Simulation summary

| Crystal | Symmetry | Case | expt. | Method | Remark | Result |
|---|---|---|---|---|---|---|
| hexagonal CNRe₄ | P-6m2 | - | - | r2SCAN meta-GGA | - | heat of formation -0.1 eV per atom |
| Ti3NbW2C6 | C2/m | - | - | r2SCAN meta-GGA | - | r2SCAN logarithmically averaged phonon energy ħω_log 24.1 meV; defect-free London length λ_L with the r2SCAN functional 52 nm; r2SCAN superconducting coherence length in the clean limit 34 nm; superconducting gap variation over the Fermi surface (r2SCAN) 31 %; electron–phonon coupling constant times mean square phonon energy in r2SCAN 1390 meV²; clean-limit depairing current density 111 MA/cm² |
| NiHf6N4 | Cmcm | - | - | r2SCAN meta-GGA | - | D_calc 13.39 g/cm^3; E_hull (compound itself excluded from the hull) 4 meV atom⁻¹; crystal binding energy relative to isolated atoms 7.17 eV per atom; DOS(E_F) 0.37 per eV per atom |
| monoclinic barium molybdate (BaMoO₄) | P2₁/c | - | BaMoO4 (scheelite, I41/a): density = 4.975 g/cm³ | r2SCAN+U | - | D_calc 5.49 g/cm^3; E_hull (compound itself excluded from the hull) 65 meV atom⁻¹ |
| wurtzite BeO | P63mc | - | - | harmonic phonons in HSE06 (as a correction to r2SCAN's) | - | average vibrational frequency calculated with the HSE06 hybrid functional 634 cm-1; harmonic ZPVE at the HSE06 level 117.8 meV atom⁻¹; lowest HSE06 phonon frequency among modes that double the primitive cell (negative if imaginary) 240 cm-1; upper limit of the phonon spectrum calculated with HSE06 1117 cm-1 |
| hexagonal B₈Hf₃PbTi₂ | P-6m2 | - | - | r2SCAN meta-GGA | - | ρ(300 K) 11 uOhm cm |
| orthorhombic Ca₂O₇SnTe | Imma | - | - | HSE06 hybrid DFT | - | net spin moment 0.0 μB/atom |
| cubic SiSn | F-43m | temperature: 300 | - | derived from AMSET without the carriers' screening of phonons (r2SCAN's bands fitted to HSE06's, with spin-orbit coupling), and from the phonons' Boltzmann equation (r2SCAN) | - | ZT_max (n-type, T = 600 K, κ_ph scaled from 300 K) 0.24 |
| AgBiTeSe | R3m | - | - | HSE06+D3 | - | heat of formation -0.3 eV per atom |
| BiCl3 | C2/m | - | BiCl3 (phase not stated): formation enthalpy = -90.5 kcal/mol (298 K) | r2SCAN meta-GGA | - | heat of formation -1.1 eV per atom |
| rhombohedral Hf₅N₇Sc₂ | R-3m | no spin | - | r2SCAN meta-GGA | - | D_calc 11.14 g/cm^3; crystal binding energy relative to isolated atoms 7.28 eV per atom; DOS(E_F) 0.26 per eV per atom |
| orthorhombic Al₂CoSc | Cmcm | spin-orbit: if heavy | - | phonons alone in r2SCAN, at 300 K | - | r2SCAN electron-phonon resistivity at room temperature, SOC-corrected where applicable 26.83 uOhm cm; electron mean free path λ at room temperature (r2SCAN, with any SOC correction) 4.8 nm |
| orthorhombic zinc silicon nitride | - | temperature: 300, grain: 20 | - | Boltzmann equation in r2SCAN | - | BTE-calculated mean phonon thermal conductivity κ_ph at room temperature using the r²SCAN functional 57.27 W/(m·K); lattice thermal conductivity along the least conductive direction at room temperature (BTE, r2SCAN) 52.38 W/(m·K); lattice thermal conductivity anisotropy ratio κ_max/κ_min at room temperature (BTE, r2SCAN) 1.20; average relative linewidth ⟨Γ/ω⟩ at room temperature from the r2SCAN phonon Boltzmann equation 0.75 %; Wigner coherence term as a fraction of the total lattice thermal conductivity at room temperature (r2SCAN, Boltzmann transport) 0.40 %; mean phonon thermal conductivity κ_ph at room temperature and 20 nm grain size calculated with the r2SCAN functional 4.8 W/(m·K) |
| orthorhombic AlAsTeZn | Pmn2₁ | - | - | the Wannier-Mott model (on r2SCAN's masses and permittivity) | by the Wannier-Mott model | calculated exciton binding energy included in the optical gap 0.03 eV |
| trigonal Li₄N₇Zr₅ | P-3m1 | - | - | r2SCAN meta-GGA | - | heat of formation -1.5 eV per atom |
| cubic CoFe₂Ir (211) | Fm-3m | - | - | r2SCAN meta-GGA | - | surface energy σ 2.6 J m-2 |
| orthorhombic IrNb₆Si (011) | Pmna | - | - | r2SCAN meta-GGA | - | surface energy σ 2.5 J m-2 |
| rock-salt zirconium carbide | Fm-3m | - | volume = 12.98 Å³/atom (298 K, diffraction) | DFT (PBEsol) | - | mean atomic volume 13 Å³ per atom |
| MnCo4In11 | P2/m | - | - | r2SCAN meta-GGA | - | heat of formation 0.0 eV per atom |
| hexagonal Co₆GaP₂ | P-62m | - | - | Meep, on r2SCAN | - | dense-line contrast of the mask 96.4 %; mask-induced best-focus difference between two pitches 6.0 nm |
| monoclinic InS₆Sb₃ | P2₁/m | - | - | r2SCAN+rVV10 | - | minimum optical phonon frequency at q = 0 17 cm-1; max. Gamma-point phonon frequency (incl. LO/TO splitting) 345 cm-1; mean polar phonon frequency 86 cm-1 |
| ZnGa6SiAs8 | F-43m | (110) surface | - | r2SCAN meta-GGA | - | E_vac − E_VBM 4.9 eV |
| Tl3TaO4 | I-43m | - | - | r2SCAN meta-GGA | - | net spin moment 0.0 μB/atom |
| orthorhombic GaLiMo₂O₈W | Cmc2₁ | - | - | HSE06 hybrid DFT | - | calculated lowest direct bandgap 2.62 eV; calculated band gap with SOC 2.60 eV; D_calc 7.09 g/cm^3; E_hull (compound itself excluded from the hull) -4 meV atom⁻¹ |
| trigonal As₃₈B₃₈BeTe (0001) | P3 | - | - | r2SCAN meta-GGA | may be polar | surface energy σ 2.0 J m-2 |
| cubic Cu₃MoO₆ | Pa-3 | temperature: 300 | - | Boltzmann equation in PET-OMat, on a structure that the potential relaxed and DFT didn't | - | Tr(κ_L)/3 at room temperature (BTE, ML interatomic potential) 1.87 W/(m·K); largest principal value of the lattice thermal conductivity tensor at room temperature (machine learning interatomic potential, phonon BTE) 1.87 W/(m·K); min. principal κ_L (300 K, BTE, MLIP) 1.87 W/(m·K); lattice thermal conductivity anisotropy ratio κ_max/κ_min at room temperature (BTE, machine-learned potential) 1.00; directionally averaged lattice thermal conductivity κ_L of the isotopically pure crystal at room temperature from the phonon BTE with an ML potential 1.87 W/(m·K); average fractional linewidth Γ/ω at room temperature from the phonon BTE with an ML potential 4.93 % |
| BiThNSe2 | P4/nmm | - | - | HSE06 hybrid DFT | - | calculated energy gap 0.9 eV |
| h-magnesium oxide | - | temperature: 300, grain: 1 | MgO (cubic, Fm-3m): thermal conductivity = 36 W/(m K) | HSE06 hybrid DFT | - | lattice part of the thermal conductivity parallel to c at room temperature (Boltzmann transport theory, HSE06 hybrid DFT) 121.82 W/(m·K) |
| tetragonal B₃CCa | P4/mbm | start: r²SCAN | - | G0W0 from r2SCAN | - | hot-electron lifetime at 2 eV (G0W0) 7.7 fs; inelastic mean free path of electrons at 2 eV from one-shot GW 5.3 nm; quasihole lifetime at 2 eV from one-shot GW 6.2 fs; hole IMFP at 2 eV (G0W0) 2.5 nm; inelastic mean free path of electrons at 5 eV from one-shot GW 0.8 nm |
| delafossite copper scandium oxide | R-3m | - | - | r2SCANh | - | net spin moment 0.0 μB/atom |
| trigonal Ca₂H₆Mg | P-3m1 | - | - | HSE06+D3 | - | mean atomic volume 11 Å³ per atom |
| SeO2 | P21 | - | - | r2SCAN+rVV10 | - | shear elastic modulus 14 GPa; modulus of elasticity in tension 34 GPa |